- HfZrO4 in Cmmm, +1% biaxial strain in the (001) plane: PBE volume 13 Å³ per atom
- rhombohedral AlIn3NSb3 in R3m, (0001) biaxial strain, ε = -1.2%: PET-MAD-S 1.6 (machine-learned potential) volume 27 Å³ per atom
- trigonal In3Ga2AlAs6 in P3m1: GFN1-xTB (tight binding) volume 25 Å³ per atom
- cubic InSn in Pm-3m: MACE-MPA-0 (machine-learned potential) volume 27 Å³ per atom
- tetragonal LuTaO4 in P-4m2: PBE volume 11 Å³ per atom; vs observed: LuTaO4 (P2/c): volume 11.92 Å³/atom (diffraction)
- antiperovskite Ti3AlN, at 3 GPa: PET-MAD-S 1.6 (machine-learned potential) volume 14 Å³ per atom
- rhombohedral Sc3GaO6 in R3, ε_[1-100] = +1.2%, uniaxial: MACE-MPA-0 (machine-learned potential) volume 12 Å³ per atom
- cubic SrIr2 in Fd-3m, ε_[111] = -1.2%, uniaxial: PET-OMat-S (machine-learned potential) volume 19 Å³ per atom
- orthorhombic Ca3PAs in Pmm2: PBEsol volume 32 Å³ per atom
- hexagonal BaNbIr6Si4 in P6/mmm: PET-OMat-S (machine-learned potential) volume 17 Å³ per atom
- monoclinic Mg3Cd3Zn2S8 in C2/m, at 3 GPa: vdW-DF-cx volume 18 Å³ per atom
- orthorhombic Ag2S in Cmcm, (001) biaxial strain, ε = -1.6%: PBEsol volume 19 Å³ per atom; vs observed: unstrained Ag2S (P21/c): volume 17.97 Å³/atom (diffraction)
- cubic CaNi2Se4 in Fd-3m: PBE volume 23 Å³ per atom
- monoclinic Ti2MoPtSi4 in Pm, at 4 GPa: PET-MAD-S 1.6 (machine-learned potential) volume 15 Å³ per atom
- trigonal Te in P3121: PET-OMAD-S (machine-learned potential) volume 32 Å³ per atom; vs observed: volume 33.99 Å³/atom (diffraction)
- cubic Ti3Fe5 in Im-3m: PBEsol volume 12 Å³ per atom
- CaMgSi2O6 diopside, ε_[010] = +0.75%, uniaxial: PBE volume 11 Å³ per atom; vs observed: unstrained CaMgSi2O6 (C2/c): volume 10.93 Å³/atom (10 K, diffraction)
- CoCuIn2 in P4/mmm: PBEsol (remark: not the ground state) volume 15 Å³ per atom
- SrCaCr2Bi4 in P4mm: SevenNet-0 (machine-learned potential) (remark: not the ground state) volume 29 Å³ per atom
- orthorhombic Sb2Se3 in Pnma, ε_[001] = -1.5%, uniaxial: CHGNet 0.3.0+D3(BJ) (machine-learned potential) volume 25 Å³ per atom; vs observed: unstrained Sb2Se3 (Pnma): volume 27.09 Å³/atom (diffraction)
- monoclinic HfZr5N6 in Cm, (001) biaxial strain, ε = -2.4%: PBEsol volume 11 Å³ per atom
- orthorhombic TaW2Ti in Pmmm: EAM (force field) volume 17 Å³ per atom
- TiSiO4 in P2, at 5 GPa: optB88-vdW volume 13 Å³ per atom
- orthorhombic Sn3SiO8 in Cmmm: rigid-ion Morse (force field) volume 11 Å³ per atom
- wurtzite CdSe in P63mc: PBEsol volume 28 Å³ per atom; vs observed: volume 28.05 Å³/atom (diffraction)
- rhombohedral Rh4PbAs in R-3m: PET-OMat-S (machine-learned potential) volume 18 Å³ per atom
- trigonal CoAg in P3m1, (0001) biaxial strain, ε = -1.5%: SevenNet-l3i5 (machine-learned potential) volume 14 Å³ per atom
- rutile GeO2 in P42/mnm: r²SCAN volume 9 Å³ per atom; vs observed: volume 9.26 Å³/atom (diffraction)
- monoclinic Zn2SSe in Cm, (100) biaxial strain, ε = -1%: Stillinger-Weber (force field) volume 21 Å³ per atom
- WMoO6 in P4/nmm: PET-MAD-S 1.6 (machine-learned potential) volume 14 Å³ per atom
- CaF2-type CoSi2: PET-MAD-S 1.6 (machine-learned potential) volume 12 Å³ per atom; vs observed: volume 12.87 Å³/atom (diffraction)
- tetragonal Mn2AgZn in P4/mmm: PBEsol volume 14 Å³ per atom